Simulation summary

crystal & space group & system & functional & remark & result & observed \\
\hline
RuO2 & P42/mnm & - & DFT-r2SCAN & - & ρ × λ parallel to the c axis 14.49 10⁻¹⁶ Ω m² & - \\
ScCuS2 & P3m1, no. 156 & - & PET-MAD-S 1.6 (machine-learned potential) & - & cell volume per atom 18.2 Å^3/atom & volume 18.40 Å³/atom (diffraction) \\
antifluorite Li2Te & Fm-3m & at 4.5 GPa & PET-OMat-S (machine-learned potential) & - & cell volume per atom 20.1 Å^3/atom & Li2Te (Fm-3m) at ambient pressure: volume 22.93 Å³/atom (diffraction) \\
ZnCS3 & R-3c, no. 167 & - & MACE-MPA-0 (machine-learned potential) & without LO-TO splitting & maximum zone-center phonon frequency (no LO-TO splitting) 855 cm-1 & - \\
ZrScN2 & P4/mmm & - & DFT-PBEsol & - & mass per unit volume 5.941 g cm⁻³; mean nearest-neighbour distance 2.252 Å; mean nearest-neighbour (NN) distance of zirconium for a coordination number of 6 2.255 Å; mean nearest-neighbour (NN) distance of scandium for a coordination number of 6 2.255 Å & - \\
Na2Te & Fm-3m & +1.6% uniaxial strain along [110] & DFT-PBEsol & - & mass per unit volume 3.013 g cm⁻³; mean nearest-neighbour distance 3.130 Å; minimum distance from Te to its nearest neighbors 3.130 Å; distance from tellurium to the furthest atom in its first coordination sphere 3.158 Å; mean transverse normal strain -0.395 % & unstrained Na2Te (Fm-3m): density 2.9 g/cm³ \\
Cs2LiBiCl6 & Fm-3m, no. 225 & - & DFT-PBEsol & - & G_H 11.50 GPa; VRH-averaged elastic modulus E 29.46 GPa; elastic constant C11 37.14 GPa; elastic constant C12 15.12 GPa; elastic constant C44 11.83 GPa & - \\
NaNGeO & R3m, no. 160 & - & MACE-MPA-0 (machine-learned potential) & - & elastic constant C44 3.04 GPa; Poisson's ratio from the Hill-averaged bulk and shear moduli 0.325 & - \\